PET-OMat-S (machine-learned potential) run on ordered Ta0.8Nb0.2C (R-3m) (remark: without LO-TO splitting) finished: highest phonon wavenumber at q = 0 (without LO–TO splitting) = 638 cm-1
revPBE run on ordered Ta0.25Nb0.75N (P-6m2) (remark: doubtful: it includes the strain energy of another functional's geometry) finished: ΔHf = -1.01 eV per atom
PBE0@PBE run on Al5BN6 (R3), +0.5% biaxial strain in the (0001) plane finished: calculated direct band gap = 6.341 eV
PET-OMat-S (machine-learned potential) run on Hf2Zr2VN5 (R-3m) finished: second-order elastic constant C44 = 168.2 GPa, Poisson's ratio (Voigt–Reuss–Hill average) = 0.261, vL (polycrystal) = 6.589 km s⁻¹, vt (polycrystal) = 3.748 km s⁻¹, θD from elastic constants = 551.8 K
rev-vdW-DF2 run on 1T-hafnium(IV) selenide finished: V/N = 25.2 Å³/atom
DFT-PBEsol run on TiSi3O8 (P-4m2), on the lattice of GeSi3O8 (remark: doubtful) finished: conduction-band effective mass = 2.11 m0
rigid-ion Morse (force field) run on ordered Zr0.25Ti0.75O2 (C222), +2% uniaxial strain along [001] finished: energy relative to the unstrained structure = 3.305 meV/atom, uniaxial stress σ (positive in tension) = 4.345 GPa
PET-OMat-S+D3(BJ) (machine-learned potential) run on nevskite (bismuth monoselenide) finished: V/N = 29.2 Å³/atom [experiment: BiSe (Fm-3m): volume = 26.87 Å³/atom (diffraction)]
LDA (VWN) run on BiSbSe2Te (R3m), +1.2% biaxial strain in the (0001) plane finished: calculated direct band gap = 0.235 eV [experiment: unstrained BiSbSe2Te (alloy, R-3m): band gap = 0.26 eV (5 K, onset of infrared transmittance)]
DFT-PBEsol run on monocalcium ferrite (I4_1/amd) finished: theoretical density = 4.352 g/cm3, average nearest-neighbor distance ⟨dNN⟩ = 2.015 angstrom, a-axis length = 5.955 angstrom, cell parameter along the c axis = 9.287 angstrom, Ca-site bond length averaged over the 4 nearest neighbours = 2.180 angstrom [experiment: CaFe2O4 (Pnma): density = 4.81 g/cm³]
DFT-r2SCAN run on cubic PbTiO3 (Pm-3m) (remark: doubtful) finished: conduction-band effective mass = 0.71 m0
DFT-PBEsol run on strontium hafnium oxide (Pnma), +3.6% biaxial strain in the (001) plane, other dimensions held (remark: doubtful) finished: energy relative to the unstrained structure = 37.38 meV/atom
DFT-PBEsol run on Ru5Cu2Al7 (P4/mmm) finished: ΔHf = -0.56 eV per atom
mBJ run on Sc2InAlO6 (R3), +1% biaxial strain in the (0001) plane (remark: doubtful) finished: conduction-band effective mass = 3.20 m0
PET-MAD-S 1.6 (machine-learned potential) run on geikielite (magnesium titanium trioxide), at 10 GPa finished: lowest optical phonon frequency at Γ (imaginary shown as negative) = 243.4 cm-1
PET-OMat-S (machine-learned potential) run on FeCoPdNi (Pmmm) finished: V/N = 12.3 Å³/atom
GLLB-SC run on MgV2O6 (C2/m), at 10 GPa finished: calculated direct band gap = 4.389 eV
DFT-PBEsol run on Mo2Si5C7 (R3m) finished: average DOS within approximately ±0.4 eV of the Fermi level = 0.268 states/eV per atom
DFT (LDA) run on TaVSi4 (P2), +1% biaxial strain in the (001) plane finished: V/N = 13.4 Å³/atom
optB88-vdW run on BaCaNb2O6 (P4/mmm), +2.25% uniaxial strain along [100] finished: average DOS within approximately ±0.2 eV of the Fermi level = 0.249 states/eV per atom
PET-OMat-S (machine-learned potential) run on LaYGa2O6 (R32), +1% uniaxial strain along [0001] finished: energy relative to the unstrained structure = 0.815 meV/atom, uniaxial stress σ (positive in tension) = 2.204 GPa
DFT-PBEsol run on Cs4PF (Pmn2_1), +4.5% biaxial strain in the (001) plane finished: a-axis length = 5.933 angstrom, unit-cell parameter b = 9.065 angstrom, cell parameter along the c axis = 10.38 angstrom, theoretical density = 3.459 g/cm3, average nearest-neighbor distance ⟨dNN⟩ = 3.099 angstrom, minimum first-shell distance around P = 3.455 angstrom
DFT-PBE run on Sc3GaAl2N6 (Cm) finished: conduction-band effective mass = 1.12 m0
r2SCAN+D3(BJ) run on 1T-zirconium(IV) selenide finished: V/N = 25.5 Å³/atom
r2SCAN+rVV10 run on L12 Pt3Mn (Pm-3m), spins ferromagnetic finished: ΔHf = -0.52 eV per atom
Stillinger-Weber (force field) run on ordered Cd0.5Zn0.5Se (Pmc2_1) (remark: without LO-TO splitting) finished: highest phonon wavenumber at q = 0 (without LO–TO splitting) = 318 cm-1
MACE-MPA-0 (machine-learned potential) run on SnSi5C6 (P3m1) finished: shear modulus (VRH average) = 131.3 GPa, Young's modulus E in the Hill approximation = 322.0 GPa, second-order elastic constant C11 = 389.4 GPa, second-order elastic constant C12 = 116.3 GPa, second-order elastic constant C13 = 77.35 GPa, second-order elastic constant C33 = 445.6 GPa
DFT-r2SCAN run on HfZr2TiN4 (Imma), Imma order with 46% unlike pairs finished: average DOS within approximately ±0.4 eV of the Fermi level = 0.358 states/eV per atom
PBE+D3(BJ) run on Bi2Sb2Se3Te3 (Pm), -1% biaxial strain in the (001) plane finished: energy relative to the unstrained structure = 1.374 meV/atom, mean in-plane stress σ∥ (positive = tensile) = -0.731 GPa
vdW-DF run on LiPdIn2 (Fm-3m) finished: average DOS within approximately ±0.2 eV of the Fermi level = 0.308 states/eV per atom, ⟨vF⟩ = 10.79 10⁵ m/s, shear modulus (VRH average) = 17.99 GPa, Young's modulus E in the Hill approximation = 48.41 GPa, second-order elastic constant C11 = 61.28 GPa, second-order elastic constant C12 = 47.67 GPa
DFT-PBE run on GaIn2BSb4 (Pm) finished: first-shell ⟨d⟩ at the Sb site = 2.644 angstrom
rVV10 run on WMo3Se2Te6 (P3m1), -0.75% uniaxial strain along [0001] finished: energy relative to the unstrained structure = 0.229 meV/atom, uniaxial stress σ (positive in tension) = -0.389 GPa